compound & symmetry & functional & result & experiment \\
\hline
Y4AsP2S & P2/m & r2SCAN & plasma frequency 4.0 eV; square root of the mean-square Fermi velocity 0.82 ×10⁶ m/s; D(EF) including both spins 0.21 per eV per atom; Eliashberg coupling constant λ 0.19; transport e-ph coupling strength (λtr) 0.23; energy below which phonons contribute 50% of the transport coupling constant λtr 22 meV & - \\
Mg-Ga compound MgGa & I41/a & r2SCAN & plasma frequency along the a axis 5.4 eV; ωp (E ∥ c) 4.1 eV & - \\
scandium indium sulfide (Sc8InS4) & I4/m & r2SCAN & plasma frequency 2.0 eV; square root of the mean-square Fermi velocity 0.31 ×10⁶ m/s; logarithmic moment ωln of the Eliashberg function 17 meV; coupling-weighted RMS phonon energy 22 meV; λ⟨ω²⟩ 81 meV²; phonon energy at which the cumulative electron-phonon coupling λ(ω) reaches half its total 17 meV & - \\
Zr-Cu-Zn compound ZrCu2Zn3 & P6/mmm & r2SCAN & plasma frequency along the a axis 4.0 eV; ωp (E ∥ c) 5.5 eV & - \\
Sc-Zr-Bi compound ScZrBi & P4/nmm & PBEsol with spin–orbit coupling & plasma frequency along the a axis 3.9 eV; ωp (E ∥ c) 1.9 eV & - \\
tungsten cobalt boride (W2CoB2) & Immm & PBEsol with spin–orbit coupling & plasma frequency 4.1 eV; square root of the mean-square Fermi velocity 0.35 ×10⁶ m/s; logarithmic moment ωln of the Eliashberg function 29 meV; coupling-weighted RMS phonon energy 40 meV; λ⟨ω²⟩ 500 meV²; phonon energy at which the cumulative electron-phonon coupling λ(ω) reaches half its total 25 meV & - \\
yttrium zirconium nitride (Y2ZrN3) & P-3m1 & r2SCAN & plasma frequency 4.7 eV; square root of the mean-square Fermi velocity 0.79 ×10⁶ m/s; logarithmic moment ωln of the Eliashberg function 36 meV; coupling-weighted RMS phonon energy 43 meV; λ⟨ω²⟩ 770 meV²; phonon energy at which the cumulative electron-phonon coupling λ(ω) reaches half its total 49 meV & - \\
BaCu & P63/mmc & r2SCAN & plasma frequency 2.7 eV; square root of the mean-square Fermi velocity 0.48 ×10⁶ m/s; logarithmic moment ωln of the Eliashberg function 8.5 meV; coupling-weighted RMS phonon energy 10 meV; λ⟨ω²⟩ 20 meV²; phonon energy at which the cumulative electron-phonon coupling λ(ω) reaches half its total 8.3 meV & - \\
AlB2-type titanium diboride & P6/mmm & r2SCAN & plasma frequency 3.8 eV; square root of the mean-square Fermi velocity 0.59 ×10⁶ m/s; D(EF) including both spins 0.13 per eV per atom; Eliashberg coupling constant λ 0.12; transport e-ph coupling strength (λtr) 0.13; energy below which phonons contribute 50% of the transport coupling constant λtr 42 meV & - \\
CaCu5-type NdPt5 & - & r2SCAN & plasma frequency along the a axis 4.6 eV; ωp (E ∥ c) 6.3 eV & - \\
rock-salt ZrN & Fm-3m & r2SCAN & plasma frequency 8.9 eV; square root of the mean-square Fermi velocity 1.06 ×10⁶ m/s; D(EF) including both spins 0.32 per eV per atom; Eliashberg coupling constant λ 0.84; transport e-ph coupling strength (λtr) 1.14; energy below which phonons contribute 50% of the transport coupling constant λtr 25 meV & electron–phonon coupling constant = 0.67; ZrN (Fm-3m): plasma energy = 7.66 eV (film, 295 K, Drude-Lorentz fit to published optical spectra) \\
Ti2Ge & P-62m & r2SCAN & plasma frequency 2.7 eV; square root of the mean-square Fermi velocity 0.29 ×10⁶ m/s; logarithmic moment ωln of the Eliashberg function 24 meV; coupling-weighted RMS phonon energy 27 meV; λ⟨ω²⟩ 170 meV²; phonon energy at which the cumulative electron-phonon coupling λ(ω) reaches half its total 27 meV & - \\
chromium rhodium telluride (CrRh2Te4) & C2/m & PBEsol & spin-resolved plasma frequency ωp (each spin) 1.7 eV; single-spin density of states at the Fermi energy 0.26 per eV per atom; EPC constant λ (each spin) 0.42; transport electron-phonon coupling constant for each spin channel 0.42 & - \\
lanthanum tin oxide (La3SnO) & Pm-3m & r2SCAN & plasma frequency 4.7 eV; square root of the mean-square Fermi velocity 0.50 ×10⁶ m/s; logarithmic moment ωln of the Eliashberg function 11 meV; coupling-weighted RMS phonon energy 16 meV; λ⟨ω²⟩ 190 meV²; phonon energy at which the cumulative electron-phonon coupling λ(ω) reaches half its total 11 meV & - \\
Sr-Ca-Al compound Sr3Ca2Al9 & R-3m & r2SCAN & plasma frequency 3.2 eV; square root of the mean-square Fermi velocity 0.52 ×10⁶ m/s; logarithmic moment ωln of the Eliashberg function 21 meV; coupling-weighted RMS phonon energy 24 meV; λ⟨ω²⟩ 180 meV²; phonon energy at which the cumulative electron-phonon coupling λ(ω) reaches half its total 23 meV & - \\
NiAs-type IrSn & - & PBEsol with spin–orbit coupling & plasma frequency along the a axis 6.4 eV; ωp (E ∥ c) 4.6 eV & - \\
Ti-Mn-Pt compound Ti3Mn2Pt & P4/mmm & r2SCAN & plasma frequency 3.3 eV; square root of the mean-square Fermi velocity 0.54 ×10⁶ m/s; D(EF) including both spins 0.20 per eV per atom; Eliashberg coupling constant λ 0.11; transport e-ph coupling strength (λtr) 0.11; energy below which phonons contribute 50% of the transport coupling constant λtr 14 meV & - \\
magnesium palladium arsenide (MgPd7As2) & I4/mmm & r2SCAN & plasma frequency 4.2 eV; square root of the mean-square Fermi velocity 0.60 ×10⁶ m/s; D(EF) including both spins 0.29 per eV per atom; Eliashberg coupling constant λ 0.23; transport e-ph coupling strength (λtr) 0.22; energy below which phonons contribute 50% of the transport coupling constant λtr 12 meV & - \\
Ni-Cu compound Ni3Cu & Pm-3m & PBEsol & plasma frequency of the majority-spin carriers 4.7 eV; majority-spin density of states at the Fermi level 0.19 per eV per atom; e–ph coupling parameter λ_maj of majority-spin electrons 0.058; majority-spin transport electron-phonon coupling constant 0.059; minority-spin plasma energy 3.6 eV; density of states at the Fermi energy in the minority spin channel 0.78 per eV per atom & - \\
Sr-Au-Al compound SrAu2Al5 & Immm & PBEsol with spin–orbit coupling & plasma frequency 4.6 eV; square root of the mean-square Fermi velocity 0.73 ×10⁶ m/s; D(EF) including both spins 0.29 per eV per atom; Eliashberg coupling constant λ 0.37; transport e-ph coupling strength (λtr) 0.35; energy below which phonons contribute 50% of the transport coupling constant λtr 16 meV & - \\
Nb10Si6C & P-31m & r2SCAN & plasma frequency along the a axis 3.4 eV; ωp (E ∥ c) 3.5 eV & - \\
La12Ni6Zn & Im-3 & r2SCAN & plasma frequency 2.2 eV; square root of the mean-square Fermi velocity 0.25 ×10⁶ m/s; logarithmic moment ωln of the Eliashberg function 5.7 meV; coupling-weighted RMS phonon energy 7.5 meV; λ⟨ω²⟩ 62 meV²; phonon energy at which the cumulative electron-phonon coupling λ(ω) reaches half its total 5.5 meV & - \\
Lu-Ga compound LuGa2 & Imma & r2SCAN & plasma frequency along the a axis 4.3 eV; Drude plasma frequency along b 5.3 eV; ωp (E ∥ c) 4.3 eV & - \\
DyRh2Si2 & I4/mmm & r2SCAN & plasma frequency 4.4 eV; square root of the mean-square Fermi velocity 0.52 ×10⁶ m/s; D(EF) including both spins 0.44 per eV per atom; Eliashberg coupling constant λ 0.34; transport e-ph coupling strength (λtr) 0.34; energy below which phonons contribute 50% of the transport coupling constant λtr 18 meV & - \\
Y2CoGa8 & P4/mmm & r2SCAN & plasma frequency 5.1 eV; square root of the mean-square Fermi velocity 0.73 ×10⁶ m/s; D(EF) including both spins 0.33 per eV per atom; Eliashberg coupling constant λ 0.45; transport e-ph coupling strength (λtr) 0.48; energy below which phonons contribute 50% of the transport coupling constant λtr 12 meV & - \\
Cu-Au-Sn compound CuAuSn & I4/mmm & PBEsol with spin–orbit coupling & plasma frequency 7.0 eV; square root of the mean-square Fermi velocity 1.04 ×10⁶ m/s; D(EF) including both spins 0.31 per eV per atom; Eliashberg coupling constant λ 0.45; transport e-ph coupling strength (λtr) 0.48; energy below which phonons contribute 50% of the transport coupling constant λtr 7.1 meV & - \\
ZrSi2 & Pnma & r2SCAN & plasma frequency 2.4 eV; square root of the mean-square Fermi velocity 0.55 ×10⁶ m/s; D(EF) including both spins 0.13 per eV per atom; Eliashberg coupling constant λ 0.16; transport e-ph coupling strength (λtr) 0.15; energy below which phonons contribute 50% of the transport coupling constant λtr 27 meV & - \\
LaRh & Cmcm & r2SCAN & plasma frequency 3.0 eV; square root of the mean-square Fermi velocity 0.51 ×10⁶ m/s; logarithmic moment ωln of the Eliashberg function 8.5 meV; coupling-weighted RMS phonon energy 10 meV; λ⟨ω²⟩ 23 meV²; phonon energy at which the cumulative electron-phonon coupling λ(ω) reaches half its total 9.2 meV & - \\
NiAs-type CuSn & P63/mmc & r2SCAN & plasma frequency 8.3 eV; square root of the mean-square Fermi velocity 1.25 ×10⁶ m/s; D(EF) including both spins 0.31 per eV per atom; Eliashberg coupling constant λ 0.35; transport e-ph coupling strength (λtr) 0.35; energy below which phonons contribute 50% of the transport coupling constant λtr 12 meV & - \\
LuHCl & R-3m & r2SCAN & plasma frequency 1.5 eV; square root of the mean-square Fermi velocity 0.29 ×10⁶ m/s; logarithmic moment ωln of the Eliashberg function 12 meV; coupling-weighted RMS phonon energy 36 meV; λ⟨ω²⟩ 260 meV²; phonon energy at which the cumulative electron-phonon coupling λ(ω) reaches half its total 11 meV & - \\
Ba-Cu-In-Sn compound BaCuIn2Sn & I4mm & r2SCAN & plasma frequency along the a axis 5.0 eV; ωp (E ∥ c) 3.2 eV & - \\
SmPtP & P-6m2 & r2SCAN & plasma frequency along the a axis 4.0 eV; ωp (E ∥ c) 3.7 eV & - \\